crystal & symmetry & functional & remark & result & experiment \\
\hline
In impurity in Rh at 360 °C and +0.6 GPa & - & VASP (PBE) & positive pressure is hydrostatic tension & impurity–vacancy binding energy 0.249 eV; impurity–vacancy exchange barrier 0.663 eV; relaxation volume of the solute 5.78 Å3; log₁₀[D$_{solute}$/(cm² s⁻¹)] -25.53 & - \\
LuOsGe & Pnma & r2SCAN & - & density 13.57 g/cm3; energy relative to the most stable decomposition products 53 meV/atom; cohesive energy of the solid 6.02 eV per atom; DOS at E$_F$ 0.81 per eV per atom & - \\
delafossite AgRhO$_2$ & - & r²SCAN+rVV10 & - & atomic volume 12.6 Å³ per atom & - \\
Ba2Ca(O2)3 & C2/c & r²SCAN+rVV10 & - & heat of formation -2.15 eV per atom & - \\
PdPtIn & C2/m & r2SCAN & - & net spin moment 0.00 μB per atom & - \\
CsRh$_2$As$_2$ & I4/mmm & r²SCAN+rVV10 & - & net spin moment 0.00 μB per atom & - \\
(111)-oriented germanium with 66.7% As and 33.3% P surface coverage at +0.7% strain & - & our DFT code (LDA) & counted from the hydrogen-terminated face & surface stress change 2.50 N/m & - \\
L10 FeNi & P4/mmm & PBE & - & atomic volume 11.3 Å³ per atom & volume 11.49 Å³/atom (diffraction) \\
(0001)-oriented BaPd$_2$Ag surface & R-3m & r2SCAN & - & surface formation energy 0.70 J/m^2 & - \\
Mg-doped GaP (1×10¹³ cm⁻³) under +0.6% strain & - & VASP (PBEsol) & - & dopant ionization energy 42.7 meV; root-mean-square radius 2.61 nm; freeze-out temperature T$_f$ 49.4 K & - \\
orthorhombic ScRuSi & - & r2SCAN & - & atomic volume 15.9 Å³ per atom & - \\
LaZn$_3$P$_3$ & P6$_3$/mmc & r²SCAN+rVV10 & - & atomic volume 20.2 Å³ per atom & - \\